DFT results

MoFe2Co2Be18 (Fd-3m, #227) by r2SCAN meta-GGA → largest atomic moment 2.54 μB, magnetisation 0.00 T, size of the spin polarisation at Fermi level 0.0 %, lead of parallel spins over the best other order -169.1 meV per magnetic atom
AgPdMoCl6 (P2_12_12, #18) by r2SCAN+U+rVV10 → largest atomic moment 2.09 μB, magnetisation 0.00 T, lead of parallel spins over the best other order -89.6 meV per magnetic atom
K2Cr3S4 (Cm, #8) by r2SCAN meta-GGA (remark: the magnetic order is undecided) → largest atomic moment 3.16 μB, magnetisation 0.00 T, lead of parallel spins over the best other order -226 meV per magnetic atom
Mn3AuN (Pm-3m, #221) by r2SCAN meta-GGA (remark: the magnetic order is undecided) → largest atomic moment 3.29 μB, magnetisation 1.98 T, size of the spin polarisation at Fermi level 19 %, lead of parallel spins over the best other order 1.9 meV per magnetic atom
FePt2Cu (P4/mmm) by r2SCAN meta-GGA → largest atomic moment 3.50 μB, magnetisation 0.00 T, size of the spin polarisation at Fermi level 0.0 %, lead of parallel spins over the best other order -142 meV per magnetic atom
Ra3CoO5 (R3c) by r2SCAN+U → largest atomic moment 2.95 μB, magnetisation 0.00 T, lead of parallel spins over the best other order -1 meV per magnetic atom
ScOsO4 (P2/c, #13) by r2SCAN meta-GGA → largest atomic moment 1.20 μB, magnetisation 0.00 T, lead of parallel spins over the best other order -141 meV per magnetic atom
FeScO3 (Pnma, #62) by r2SCAN+U → largest atomic moment 3.92 μB, magnetisation 0.00 T, lead of parallel spins over the best other order -188 meV per magnetic atom [lab value: FeScO3 (R3c): ordered moment = 3.71 μB (for Fe, roughly, at 5 K)]
KTiS2 (R-3m, #166) by r2SCAN meta-GGA (remark: the magnetic order is undecided) → largest atomic moment 0.78 μB, magnetisation 0.00 T, size of the spin polarisation at Fermi level 0.0 %, lead of parallel spins over the best other order -1 meV per magnetic atom
Eu2BS3Br (P2_1/m, #11) by r2SCAN+rVV10 → largest atomic moment 6.87 μB, magnetisation 1.02 T, lead of parallel spins over the best other order 3 meV per magnetic atom
K3FeS4 (Fmm2, #42) by DFT (PBE) → largest atomic moment 2.07 μB, magnetisation 0.00 T, lead of parallel spins over the best other order -28.8 meV per magnetic atom
FeCN2 (P63/mmc) by r2SCAN+rVV10 → largest atomic moment 3.34 μB, magnetisation 0.00 T
Fe3Rh7 (Cmmm) by r2SCAN meta-GGA → largest atomic moment 3.34 μB, magnetisation 0.33 T, size of the spin polarisation at Fermi level 7 %, lead of parallel spins over the best other order -13.2 meV per magnetic atom
La2CrRuO6 (P21/c) by r2SCAN meta-GGA → largest atomic moment 2.36 μB, magnetisation 0.00 T, lead of parallel spins over the best other order -2 meV per magnetic atom
MgFeGe2 (Cmcm, #63) by r2SCAN meta-GGA → largest atomic moment 1.61 μB, magnetisation 0.00 T, size of the spin polarisation at Fermi level 0.0 %, lead of parallel spins over the best other order -31 meV per magnetic atom
Mg2CrRuO6 (R3, #146) by r2SCAN+U → largest atomic moment 2.28 μB, magnetisation 0.00 T, lead of parallel spins over the best other order -88 meV per magnetic atom
VSbO4 (I4_1md, #109) by PBE+U (remark: the magnetic order is undecided) → largest atomic moment 1.53 μB, magnetisation 0.34 T, lead of parallel spins over the best other order 0.0 meV per magnetic atom
Tl3Co4F13 (I4/mmm, #139) by r2SCAN meta-GGA → largest atomic moment 2.86 μB, magnetisation 0.00 T, lead of parallel spins over the best other order -99 meV per magnetic atom
ScAlB (P-3m1, #164) by r2SCAN meta-GGA → largest atomic moment 0.13 μB, magnetisation 0.09 T, size of the spin polarisation at Fermi level 3 %, lead of parallel spins over the best other order 5 meV per magnetic atom
U2AsS (R-3m) by r2SCAN meta-GGA → largest atomic moment 2.33 μB, magnetisation 0.67 T, size of the spin polarisation at Fermi level 18 %, lead of parallel spins over the best other order 29 meV per magnetic atom
PaPtGe (P63/mmc) by r2SCAN meta-GGA → largest atomic moment 0.62 μB, magnetisation 0.00 T, size of the spin polarisation at Fermi level 0.0 %, lead of parallel spins over the best other order -5 meV per magnetic atom
K3Np4O12 (P4mm, #99) by r2SCAN meta-GGA (remark: the magnetic order is undecided) → largest atomic moment 2.07 μB
K2Mn5Cl12 (P-1, #2) by r2SCAN+U+rVV10 → largest atomic moment 4.50 μB, magnetisation 0.00 T, lead of parallel spins over the best other order -1 meV per magnetic atom
Mg3MnNi2 (Fd-3m, #227) by r2SCAN meta-GGA (remark: the magnetic order is undecided) → largest atomic moment 3.39 μB, magnetisation 0.48 T, size of the spin polarisation at Fermi level 15 %, lead of parallel spins over the best other order 2 meV per magnetic atom
Pd3Pt (I4/mmm, #139) by r2SCAN meta-GGA → largest atomic moment 0.56 μB, magnetisation 0.35 T, size of the spin polarisation at Fermi level 56 %, lead of parallel spins over the best other order 11 meV per magnetic atom
NaCoFeF6 (P312) by r2SCAN+U (remark: the magnetic order is undecided) → largest atomic moment 4.09 μB, magnetisation 0.21 T
FeCoBe4 (F-43m) by r2SCAN meta-GGA → largest atomic moment 2.78 μB, magnetisation 0.95 T, size of the spin polarisation at Fermi level 39 %, lead of parallel spins over the best other order 71 meV per magnetic atom
CuVF6 (P-1, #2) by r2SCAN meta-GGA → largest atomic moment 0.75 μB, magnetisation 0.00 T
Bi4CuCoO8 (P4cc) by r2SCAN+U → largest atomic moment 2.50 μB, magnetisation 0.11 T, lead of parallel spins over the best other order -10 meV per magnetic atom
Cr3GeO6 (P312) by r2SCAN+U → largest atomic moment 2.45 μB, magnetisation 0.00 T, lead of parallel spins over the best other order -124 meV per magnetic atom
Ag2TcBr6 (R-3, #148) by r2SCAN+rVV10 → largest atomic moment 2.15 μB, magnetisation 0.00 T, lead of parallel spins over the best other order -19 meV per magnetic atom
Cs4NiO2Br3 (P-1, #2) by r2SCAN meta-GGA → largest atomic moment 0.65 μB, magnetisation 0.03 T, lead of parallel spins over the best other order 0.0 meV per magnetic atom